Computed values

Compound, Space group, System, experimental value, Theory, Remark, Result
MnBe2Si, I-4m2, (213)-oriented surface, -, r2SCAN, -, surface energy 2.26 J/m2
TbAgAl3, I-4m2, -, -, r2SCAN+rVV10, -, density 5.96 g/cm³; energy above competing phases 29 meV/atom; states at Fermi level 0.21 per eV per atom
Y3Ag3Ga8, Immm, (100) surface, -, PBEsol, -, work function 4.29 eV
Ta6SnSb, Pm-3, "(100)-oriented surface, sites: 1", -, "RPA, on RPBE's structures", -, adsorption energy of OH in the RPA -1.87 eV
Ta6Zn7, R-3m, (10-14)-oriented surface, -, r2SCAN, -, work function 4.19 eV
spinel magnesium scandium selenide, Fd-3m, -, -, r2SCAN+rVV10, -, energy of formation -1.83 eV/atom
Sr2PaO4, Pbam, -, -, r2SCAN, -, largest atomic moment 0.66 μB; magnetisation 0.00 T; lead of parallel spins over the best other order -5 meV per magnetic atom
Fe3Si2O8, P21/c, -, -, r2SCANh, -, energy of formation -2.30 eV/atom
CaAl5, P6/mmm, -, -, r2SCAN+rVV10, -, net moment 0.00 μB/atom
PuTe3, Cmcm, -, -, r2SCAN+rVV10, -, energy of formation -0.96 eV/atom
Fe5Sn, Cmmm, -, -, r2SCAN, -, largest atomic moment 2.90 μB; magnetisation 1.93 T; size of the spin polarisation at Fermi level 52 %; lead of parallel spins over the best other order 105 meV per magnetic atom
Zr5TcZn4, P4/mmm, (001)-oriented surface, -, RPBE, "on the Zr side of (001), C next to Tc and Zr, O to Zr", barrier to splitting adsorbed CO2 in RPBE 0.54 eV
Bi8Rh8O27, P-4m2, -, -, r2SCAN, -, density 9.14 g/cm³; energy above competing phases 2 meV/atom; cohesive energy 4.35 eV/atom; states at Fermi level 0.41 per eV per atom
Ga2GeTe, I-42d, -, -, PBEsol, -, net moment 0.00 μB/atom
beta-silver gallate, -, -, band gap = 2.2 eV (powder), DD-r2SCANH with spin-orbit coupling, -, computed band gap 2.46 eV
Pd3Te2, Cmcm, (110)-oriented surface, -, r2SCAN, -, surface energy 0.50 J/m2